Simulation summary

Formula & Space group & Method & Computed Eg [eV] & measured \\
\hline
cubic Al1 Br6 Cs2 Rb1 & Fm-3m, No. 225 & r2SCAN+rVV10 & 4.1 & - \\
trigonal Be1 K1 O4 P1 & P31c, No. 159 & hybrid DFT (HSE06) & 7.4 & - \\
cubic F6 Fr2 Ge1 & Fm-3m, No. 225 & r2SCAN+rVV10 & 7.0 & - \\
orthorhombic B4 Mg1 & Pnma, No. 62 & hybrid DFT (HSE06) & 0.7 & - \\
KVSe2 & Immm & r2SCAN+rVV10 & 0.6 & - \\
triclinic Al2 Ba1 O6 Si1 & P1, No. 1 & hybrid DFT (HSE06) & 6.7 & - \\
monoclinic Na1 Ni1 O4 Ru1 & Pm, No. 6 & r2SCAN+U & 0.0 & - \\
tetragonal F1 I1 Lu2 O2 & P4/nmm, No. 129 & HSEsol & 4.1 & - \\
hexagonal B6 Ta2 U1 & P6/mmm, No. 191 & DFT (r2SCAN) & 0.0 & - \\
orthorhombic Cu1 La2 S5 Sb1 & Ima2, No. 46 & hybrid DFT (HSE06) & 2.4 & band gap 2.06 eV \\
cubic Cu2 Li1 Si1 & Fm-3m, No. 225 & DFT (r2SCAN) & 0.0 & - \\
orthorhombic In1 Mg1 Rh1 & Pmmm, No. 47 & DFT (r2SCAN) & 0.0 & - \\
orthorhombic KMnPO4·H2O & Pmn2_1, No. 31 & r2SCAN+U+rVV10 & 4.0 & - \\
monoclinic Fe1 O4 Ta1 & P2_1/c, No. 14 & hybrid DFT (HSE06) & 3.6 & - \\
tetragonal Ba1 F1 Na1 Pt1 & P4/nmm, No. 129 & hybrid DFT (HSE06) & 1.8 & - \\
CaCeV2O8 & I-4m2 & hybrid DFT (HSE06) & 3.2 & - \\
tetragonal Cu1 Hf1 Pt2 & I4/mmm, No. 139 & DFT (r2SCAN) & 0.0 & - \\
orthorhombic Br3 Rb1 Sn1 & Pna2_1, No. 33 & hybrid DFT (HSE06) & 1.7 & - \\
monoclinic C3 Ca2 & C2/m, No. 12 & evGW0 & 2.2 & - \\
K2BaSrAs2 & P-6m2 & DD-RSH-CAM with spin-orbit coupling & 1.4 & - \\
monoclinic C5H7S2Cl & C2/c, No. 15 & r2SCAN+D4 & 2.1 & - \\
ferroelectric RDP (RbH2PO4) & - & DFT (r2SCAN) & 6.0 & - \\
triclinic Br8 Ga2 Hg5 & P-1, No. 2 & r2SCAN+rVV10 & 1.3 & - \\
Heusler Fe2VSi & - & DFT (r2SCAN) & 0.0 & - \\
triclinic Mg1 Mo3 S4 & P-1, No. 2 & hybrid DFT (HSE06) & 1.9 & - \\
UCo2P2 & I4/mmm & DFT (r2SCAN) & 0.0 & - \\
trigonal Al2 C1 N2 Si1 & P3m1, No. 156 & DFT (r2SCAN) & 3.5 & - \\
LuAgTe2 & P-3m1 & r2SCAN+rVV10 & 0.9 & - \\
rhombohedral Al2 Mg1 Se4 & R-3m, No. 166 & hybrid DFT (HSE06) & 2.0 & - \\
monoclinic Fe2 Sb1 Te3 & Pm, No. 6 & DFT (r2SCAN) & 0.0 & - \\
rhombohedral ordered KBr0.5Cl0.5 & R-3m, No. 166 & HSEsol & 5.7 & - \\
tetragonal Ag2 F4 Pd1 & P4/mmm, No. 123 & r2SCAN+rVV10 & 0.9 & - \\